VFe3O6 (space group #146); r2SCAN (remark: not the ground state; doubtful); magnetic moment per atom 1.3 μB/atom
spinel Ni2GeO4, (001) biaxial strain, ε = +1%; mTASK; magnetic moment per atom 0.6 μB/atom
PtCoZnGa (space group #216); MS-PBEl (remark: not the ground state); magnetic moment per atom 0.3 μB/atom
MgNiO2 (space group #47), under uniaxial strain of -3% in the [001] direction; AM05; magnetic moment per atom 0.0 μB/atom
LaPdMnGe2 (space group #119), P = 10 GPa; r2SCAN; magnetic moment per atom 0.8 μB/atom
CoV (space group #221); rev-vdW-DF2; magnetic moment per atom 0.9 μB/atom
VSe (space group #194), under uniaxial strain of +2% in the [0001] direction; BLYP (remark: not the ground state); magnetic moment per atom 1.5 μB/atom
TaFePtPd (space group I-4m2); PBEsol; magnetic moment per atom 0.5 μB/atom
Ti2FeIr2PdAl2 (space group #115), +2% (001) biaxial strain, out-of-plane dimension fixed; r2SCAN; magnetic moment per atom 0.1 μB/atom
MgFeF6 (space group #148), +2.4% (0001) biaxial strain, out-of-plane dimension fixed; HSE06; magnetic moment per atom 0.5 μB/atom
MnRuNiAl (space group #216); PBEsol; magnetic moment per atom 1.0 μB/atom
ScMnCo4 (space group #216); PBEsol; magnetic moment per atom 1.5 μB/atom
Co2FeAl (space group #225), under uniaxial strain of -1.2% in the [001] direction; MVS; magnetic moment per atom 1.3 μB/atom [measured: unstrained Co2FeAl (Fm-3m): saturation moment per atom = 1.317 μB]
stannite Cu2MnSnSe4; N12; magnetic moment per atom 0.6 μB/atom
Ca2Co3Pt (space group #166); r2SCAN; magnetic moment per atom 0.7 μB/atom
CmPt2 (space group #227); PBEsol+SOC; magnetic moment per atom 2.2 μB/atom
Co4Al3Ge (space group P4/mmm), -1% biaxial strain in the (001) plane; LDA; magnetic moment per atom 0.1 μB/atom
eta-Mn3N2 (space group I4/mmm), +3% biaxial strain in the (001) plane; PBEsol; magnetic moment per atom 0.0 μB/atom
VCuNi (space group #187), fixed VPtNi cell; LDA (remark: doubtful); magnetic moment per atom 0.0 μB/atom
Fr2MnI4Cl2 (space group #139); HSE06; magnetic moment per atom 0.3 μB/atom
Fe2AlB2 (space group #65); HSE06; magnetic moment per atom 0.6 μB/atom [measured: saturation moment per atom = 0.5 μB (orthorhombic AlFe2B2 type, powder, SQUID magnetometry)]
La2FeZnO6 (space group R-3), at 15 GPa; r²SCAN-L; magnetic moment per atom 0.2 μB/atom
CaMnC2O6 (space group #148); DD-RSH-CAM; magnetic moment per atom 0.5 μB/atom
Rh2Co3 (space group #139); LDA; magnetic moment per atom 0.9 μB/atom